AM05 run on InTaO4 (space group P-4m2) finished: theoretical energy gap = 2.73 eV
LDA run on SiS2-type BeBr2, -3.6% uniaxial strain along [001], other dimensions held finished: theoretical energy gap = 4.83 eV
GW (G0W0@PBE) run on half-Heusler SnPdZr finished: theoretical energy gap = 0.70 eV
HSE06 run on ordered AlAs0.5Sb0.5 (space group #156) finished: theoretical energy gap = 0.82 eV
PBEsol run on GaIn2 (space group #65) finished: theoretical energy gap = 0.00 eV
LDA run on B1 RbF finished: theoretical energy gap = 5.67 eV [experimental value: band gap = 10.4 eV]
PBE0@PBE run on K2NiF4-type SnBa2O4 finished: theoretical energy gap = 4.79 eV
r²SCAN run on Sc3In2N5 (space group I4/mmm), +1.5% biaxial strain in the (110) plane finished: theoretical energy gap = 0.72 eV
mBJ run on HfSiO4 (space group #65) finished: theoretical energy gap = 3.60 eV [experimental value: HfSiO4 (amorphous): band gap = 6.0 eV]
mBJ run on PbSnSTe (space group Pmm2), -3% biaxial strain in the (001) plane finished: theoretical energy gap = 0.00 eV
PBEsol run on SiP2O7 (space group #176), +2% biaxial strain in the (0001) plane, other dimensions held finished: theoretical energy gap = 5.74 eV
BLYP run on Zn2PCl (space group #115), on the lattice of Ni2PCl finished: theoretical energy gap = 0.00 eV
GW (G0W0@PBE) run on wurtzite CdTe finished: theoretical energy gap = 1.58 eV [experimental value: CdTe (P63mc): band gap = 1.47 eV (film, UV-Vis absorption)]
PBEsol run on rutile NiF2 (space group P42/mnm) finished: theoretical energy gap = 1.10 eV [experimental value: band gap = 9.0 eV]
LDA run on tetragonal TiPbO3 finished: theoretical energy gap = 1.43 eV
HSE06 run on SnPtS4, sheet finished: theoretical energy gap = 2.17 eV
HSEsol run on NbCuCs2Se4 (space group #70), at 0.5 GPa finished: theoretical energy gap = 2.52 eV
RPBE run on Mn2Co3Pt3 (space group P-4m2) finished: theoretical energy gap = 0.00 eV
HSE06 run on SnSi3 (space group R3m), +0.75% biaxial strain in the (0001) plane finished: theoretical energy gap = 0.57 eV
PBEsol0 run on SnSb2O6 (space group #146), R3 order with 80% unlike pairs finished: theoretical energy gap = 3.03 eV
B3LYP run on CdHgSe2 (space group P3m1) finished: theoretical energy gap = 0.79 eV
HSE06 run on tetragonal double perovskite Sr2CdWO6 (space group I4/m) finished: theoretical energy gap = 4.64 eV
r²SCAN run on WTiO5 (space group #31) finished: theoretical energy gap = 1.49 eV
HSE06@PBE run on ordered InSe0.5S0.5 (space group #160) finished: theoretical energy gap = 0.97 eV
PBEsol run on Ta3NiSi4 (space group Pm), -4.5% biaxial strain in the (001) plane, other dimensions held finished: theoretical energy gap = 0.00 eV
optB88-vdW run on PbH2GeO4 (space group #122), at 6 GPa finished: theoretical energy gap = 3.92 eV
LDA run on Hf2BO (space group #166), on the lattice of Hf2CO finished: theoretical energy gap = 0.00 eV
LAK run on SnPbSi (space group C2/m), on the lattice of SnGeSi finished: theoretical energy gap = 0.00 eV
GW (G0W0@PBE) run on CdI2-type HfS2 finished: theoretical energy gap = 1.88 eV [experimental value: band gap = 1.96 eV]
PBEsol run on OsBaSrO4 (space group #107) finished: theoretical energy gap = 0.00 eV
PBE run on WTa3Si4 (space group Pmm2) finished: theoretical energy gap = 0.00 eV
PBE run on BiAg2SbS4 (space group #12) finished: theoretical energy gap = 0.17 eV